First-principles data

The (110) face of MgO3V (Cmcm) (9.3 Å thick film) was studied in PBEsol, where its surface energy equals 1.2 J/m².
The (11-20) surface of V4InC2As (P-6m2) (7.6 Å film) was studied in r²SCAN, where its surface energy equals 2.3 J/m².
Within HISS, neutral interstitial Sr in IrO6RhSr (P312) (27 atoms/cell) is found to have a net spin moment of the cell of 6 μB and a largest spin moment on one atom of 1.235 μB.
A neutral Si-on-Pt antisite defect (site 1 of 2) in HfPt4ScSi2 (Amm2) (32 atoms/cell) was studied in r²SCAN, where its mean outward shift of the defect site's first shell of neighbours equals -0.037 Å and its largest shift of a host atom equals 0.306 Å.
Ge substituting for Ga in Y2PdGa (P4/mmm) (1 in 8) was studied in HSE06, where its substitution energy equals -0.3 eV.
Experimentally, undoped CuO2Y (phase not stated) has an optical gap of 3.5 eV. A Ta-on-Y substitution in 2H-CuO2Y (P63/mmc) (1 out of 8) was studied in DSH (remark: doubtful: the moment doesn't fit the electron count, so bands are partly filled on this k-mesh), where its calculated widest gap near the Fermi level equals 1.780 eV, its calculated gap between filled and empty levels equals 0.000 eV, its net spin moment of the cell equals 1.5 μB and its largest spin moment on one atom equals 0.709 μB.
BaSrPt2Ga2 (P-3m1) was studied in optB88-vdW (remark: doubtful: it includes the strain energy of another functional's geometry), where its energy of formation equals -0.8 eV per atom.
Sn substituting for In (site 1 of 2) in In3Te4 (R-3m) (1 in 12) was studied in LDA (remark: doubtful), where its density of states within about 0.4 eV of the Fermi level equals 0.265 states/eV per atom.
Within BEEF-vdW, FeIrTi2 (Fm-3m) is found to have a density of states within about 0.4 eV of the Fermi level of 0.693 states/eV per atom, a spin polarisation near the Fermi level of 40.43 % and a largest spin moment on one atom of 1.413 μB.
Within RS-DDH+SOC, a neutral Te-site vacancy (site 3 of 3) in Pb8Se3Te5 (Pmm2) (32 atoms/cell) is found to have a calculated gap between filled and empty levels of 0.086 eV.
An In-on-Au substitution in Au4Mg2PdZn (P4/mmm) (1 out of 16) was studied in HSE06 (remark: doubtful), where its density of states within about 0.4 eV of the Fermi level equals 0.239 states/eV per atom.
A Zn-on-Cd substitution (site 1 of 4) in Cd6S5Se (R3) (1 out of 12) was studied in HSE06, where its calculated widest gap near the Fermi level equals 2.119 eV and its calculated gap between filled and empty levels equals 2.119 eV.
Within HSE12s, IrNiY2 (Amm2) is found to have a calculated band gap of 0.0 eV.
Within HSEsol, a 2D sheet of MoS3SeW (C2/m) (1L) (remark: doubtful) is found to have an ionization potential of 5.9 eV.
A Bi-on-Sn substitution (next to 6 Se) in Ge2S3Se5Sn2 (P3m1) (1 out of 6) was studied in rMS-RPBEl (remark: doubtful: it includes the strain energy of another functional's geometry), where its substitution energy equals 1.1 eV.
Within r²SCAN, a neutral H interstitial in Sc6NbO12 (R-3) (38-atom cell) is found to have a density of states within about 0.4 eV of the Fermi level of 0.487 states/eV per atom.
A neutral Se-site vacancy (site 2 of 2) in Pb6S2Se3Te (P-1) (36 atoms per supercell, pure elements as reference) was studied in SevenNet-l3i5 (machine-learned potential), where its defect formation energy equals 2.0 eV.
In experiments on PdSe2 (puckered pentagonal layered, Pbca), the work function is 4.88 eV (film, 20 layers, Kelvin probe force microscopy). A sheet of 1T-PdSe2 (P-3m1) (4 layers) was studied in BEEF-vdW, where its work function equals 5.4 eV.
Within r²SCAN, Al4Mo9Nb3 (P-4m2) is found to have a density of states within about 0.4 eV of the Fermi level of 0.502 states/eV per atom.
A neutral N interstitial in CsCdN3O6 (R3) (33-atom cell) was studied in HSE06, where its largest shift of a host atom equals 1.017 Å.
Co2Ni3Cu (P-3m1) was studied in PBEsol (remark: without LO-TO splitting), where its top optical phonon equals 300 cm⁻¹.
A neutral Sc-on-Fe antisite defect in FeMn3Sc2 (P63/mmc) (36 atoms/cell) was studied in PBEsol+DMFT, where its largest lasting moment of a d shell in the paramagnet equals 0.788 μB and its largest instantaneous moment of a d shell equals 2.243 μB.
The (010) face of Cd2HgMg2S5 (Cm) (4.1 Å thick film) was studied in HSE06, where its mean distance to the nearest neighbour equals 2.396 Å, its distance between the film's outermost nuclei equals 2.655 Å and its shortest distance between two atoms equals 2.367 Å.
Within PBEsol, the (100) face of KMnTe2 (I-4m2) (10.7 Å thick film) is found to have a net moment of 0.9 μB per atom.